Simulation summary

orthorhombic Sc3Ni2Si3 [Cmcm]
functional: r2SCAN
volume per atom: 16 Å3/atom
expt.: volume 15.80 Å³/atom (diffraction)

Mn3Ni [I4/mmm]
functional: r2SCAN
volume per atom: 13 Å3/atom

orthorhombic HfAsTe [Immm]
functional: r2SCAN+D4
volume per atom: 22 Å3/atom

La3Pd4Ge4 [Immm]
functional: r2SCAN
volume per atom: 21 Å3/atom

orthorhombic Ti3MoRh [Cmcm]
functional: r2SCAN
volume per atom: 16 Å3/atom

tetragonal BaLaMgRuO6 [I-4]
functional: r2SCAN+rVV10
volume per atom: 13 Å3/atom

Suzuki-type Li6MgBr8
functional: r2SCAN+rVV10
volume per atom: 22 Å3/atom

CaZn2O3 [Immm]
functional: r2SCAN+rVV10
volume per atom: 11 Å3/atom

Ag2SiS3 [P21/c]
functional: r2SCAN
volume per atom: 21 Å3/atom

Ba4Sc3O10 [I4/mmm]
functional: r2SCAN
volume per atom: 15 Å3/atom

tetragonal Pt2CuSn [I4/mmm]
functional: r2SCAN
volume per atom: 16 Å3/atom

cubic NaBaAlH6 [F-43m]
functional: r2SCAN
volume per atom: 13 Å3/atom

rhombohedral Ba2NiZn [R3m]
functional: r2SCAN+rVV10
volume per atom: 35 Å3/atom

rhombohedral Al3CrO6 [R3]
functional: r2SCAN
volume per atom: 9 Å3/atom

CaSO4 [P6222]
functional: r2SCAN
volume per atom: 15 Å3/atom
expt.: volume 14.73 Å³/atom (diffraction)

K2NiF4-type Sr2MoO4
functional: r2SCAN
volume per atom: 14 Å3/atom

trigonal BaCoTeO6 [P312]
functional: HSE06
volume per atom: 14 Å3/atom

trigonal NaNb6Se8 [P-3]
functional: r2SCAN
volume per atom: 21 Å3/atom

monoclinic MgCoGe2O6 [C2/c]
functional: r2SCAN+U
volume per atom: 11 Å3/atom

monoclinic Ge3Se2S [C2/m]
functional: r2SCAN+rVV10
volume per atom: 21 Å3/atom

tetragonal ZrFe4As2 [P42/mnm]
functional: r2SCAN
volume per atom: 14 Å3/atom

tetragonal W5Mn4Ru [P4/mmm]
functional: r2SCAN
volume per atom: 14 Å3/atom

Li4BaAs2 [R-3m]
functional: r2SCAN+rVV10
volume per atom: 20 Å3/atom

L10 FePd [P4/mmm]
functional: r2SCAN
volume per atom: 14 Å3/atom